We ran MACE-MPA-0 (machine-learned potential) on LiNbRhGa (#216) and found that its atomic volume is 14.4 Å³ per atom.

We ran DFT (r2SCAN) on MnH2 (#139) (remark: not the ground state) and found that its atomic volume is 7.1 Å³ per atom.

When TiSe2 (#205) is calculated with r²SCAN+D3(BJ), the atomic volume is 20.6 Å³ per atom. Experiment gives TiSe2 (P-3m1) a volume of 21.80 Å³/atom (diffraction).

We ran DFT (LDA) on Pb2CdNSb (#123) and found that its atomic volume is 22.5 Å³ per atom.

We ran DFT (r2SCAN) on Sc2GeO4 (#227) (4 GPa) and found that its atomic volume is 12.8 Å³ per atom.

We ran hybrid DFT (HSE06) on SrCaMgPAs (#36) and found that its atomic volume is 26.0 Å³ per atom.

We ran DFT-PBEsol on Sr3Mg2Ag2Sb4 (#164) and found that its atomic volume is 28.5 Å³ per atom.

When LaFeO3 (#74) (-1.6% isotropic strain within the (001) plane) is calculated with DFT (r2SCAN), the atomic volume is 12.0 Å³ per atom. In experiments on unstrained LaFeO3 (Pnma), the volume is 12.11 Å³/atom (diffraction).